Simulation summary

r2SCAN, from the optical spectrum predicts that tetragonal Ho2Hg (space group I4/mmm, No. 139) has a ħω_p (Drude) of 3.38 eV.

isotropic Eliashberg theory in r2SCAN predicts that YThAs2 (space group I41/amd) has a Tc obtained from the isotropic Eliashberg equations with the r²SCAN functional of 0.0 K.

r2SCAN predicts that TaCoP (space group Pnma) has a K0 of 265 GPa.

r2SCAN+rVV10 predicts that BaMgCl4 (space group I41/a) has a formation energy per atom of -2.59 eV/atom.

r2SCAN predicts that monoclinic Ta2Se (space group C2/m, No. 12) has a calculated density of 13.20 g cm⁻³, an energy relative to competing phases of 47 meV/atom, a cohesive energy per atom of 6.63 eV/atom and a D(EF) of 0.50 per eV per atom.

HSE06 predicts that tetragonal LiIn4AlSe8 (space group P-42m, No. 111) has a theoretical min. direct gap of 1.93 eV.

r2SCAN predicts that trigonal TiV3Zn2C2 (space group P3m1, No. 156) has a formation energy per atom of -0.47 eV/atom.

HSE06 predicts that Mg3Se2S (space group Cc) has a theoretical band gap Eg of 3.80 eV.

Boltzmann equation in r2SCAN gives tetragonal GdV2O4 (space group I41/amd, No. 141) (remark: without scattering by electrons or spins) a ratio of maximum to minimum directional lattice thermal conductivity at 300 K from the Boltzmann transport equation with the r2SCAN functional of 1.26, a minimum over directions of the r2SCAN lattice thermal conductivity (LTC) at 300 K of 5.99 W/m·K and a r2SCAN BTE lattice thermal conductivity at 300 K, averaged over x, y and z of 7.03 W/m·K.

r2SCAN predicts that beta-Si3N4 (space group P63/m, No. 176) has a calculated density of 3.20 g cm⁻³, an energy relative to competing phases of -500 meV/atom and a cohesive energy per atom of 6.02 eV/atom. When Si3N4 (P63/m) is measured, the density is 3170 kg/m³ (β). When Si3N4 (hexagonal) is measured, the cohesive energy is 5.93 eV per atom (atomization energy from thermochemical data at 298 K).

r2SCAN+rVV10 gives monoclinic SrNd2Si2Se8 (space group Cc, No. 9) (ISPIN = 1) a formation energy per atom of -1.49 eV/atom.

r2SCAN+rVV10 predicts that monoclinic CaBi2 (space group C2/m, No. 12) has an atomic volume of 31.9 Å^3/atom. As measured, CaBi2 (Cmcm) has a volume of 30.82 Å³/atom (diffraction).

r2SCAN predicts that orthorhombic Sc6Ni2Sn (space group Immm, No. 71) has a formation energy per atom of -0.45 eV/atom.

r2SCAN gives tetragonal Ti2Co3Sn2 (space group P-4m2, No. 115) a shear modulus G of 74 GPa and an E-modulus of 191 GPa.

r2SCAN predicts that monoclinic LiYSiO4 (space group P21/c, No. 14) has a calculated density of 3.76 g cm⁻³, an energy relative to competing phases of -8 meV/atom and a cohesive energy per atom of 6.37 eV/atom.

derived from Eliashberg theory (on r2SCAN's linear response, with PBEsol's spin-orbit correction) predicts that orthorhombic Y3SbSe2 (space group Immm, No. 71) has a thermodynamic critical field Hc at 0 K of 6 mT.

r2SCAN+rVV10, from the optical spectrum gives tetragonal Sn3Te (space group P4/mmm, No. 123) a ħω_p (Drude) of 6.58 eV.

r2SCAN predicts that Ni2Bi3 (space group R-3c) has a K0 of 83 GPa.

r2SCAN gives a tetragonal CdZnGe2P4(100) slab (space group I-4, No. 82) a surface energy of 0.81 J/m^2.

r2SCAN gives X2-Y2SiO5 a shear modulus G of 63 GPa and an E-modulus of 155 GPa. Measurements on it find a shear modulus of 47 GPa (X2, ceramic) and a Young's modulus of 123 GPa (X2, ceramic).

r2SCAN, from the Fermi surface predicts that trigonal ScMg2Ge2 (space group P-3m1, No. 164) has a mean intraband plasma frequency of 4.46 eV.

HSE06 gives WZ InP a theoretical min. direct gap of 1.48 eV. In the lab, InP (P63mc) shows a band gap of 1.42 eV (nanostructure, 300 K, photoluminescence).

r2SCAN gives cubic Ti7TaC8 (space group Fm-3m, No. 225) a calculated density of 6.19 g cm⁻³, an energy relative to competing phases of -2 meV/atom, a cohesive energy per atom of 7.33 eV/atom and a D(EF) of 0.17 per eV per atom.

r2SCAN predicts that an A15 Nb3Au(221) slab has a surface energy of 2.37 J/m^2.

r2SCAN predicts that rhombohedral Sm6SbO12 (space group R-3, No. 148) (remark: 4f moments left out) has a maximum local magnetic moment of 0.42 Bohr magnetons.

r2SCAN gives a rhombohedral Ta4Ru(01-18) slab (space group R-3m, No. 166) a work function Φ of 4.42 eV.

HSE06 gives cubic Ga4SbP3 (space group P-43m, No. 215) a theoretical min. direct gap of 1.09 eV, a theoretical energy gap including spin-orbit interaction of 0.98 eV, a calculated density of 4.58 g cm⁻³ and an energy relative to competing phases of 65 meV/atom.

r2SCAN+U gives cubic TiV2O4 (space group Fd-3m, No. 227) (gap: HSE06, wavelength: 589, thickness: 30) a theoretical Kane parameter Ep for the transition across the lowest direct bandgap of 0.01 eV.

r2SCAN gives Sr2OsO3 (space group Immm) a calculated density of 7.55 g cm⁻³, an energy relative to competing phases of 217 meV/atom, a cohesive energy per atom of 5.48 eV/atom and a D(EF) of 0.10 per eV per atom.

r2SCAN gives monazite-type CaSeO4 a net magnetization of 0.00 μ_B/atom.

HSE06 predicts that chalcopyrite LiInTe2 (temperature: 300) has a lattice thermal conductivity along the c axis at 300 K (BTE, HSE06) of 7.09 W/m·K.

r2SCAN+DMFT at 600 K with a fixed double counting gives rhombohedral ThCo3 (space group R-3m, No. 166) a resistivity change with the assumed scattering rate scaled by 0.1 of 59 %.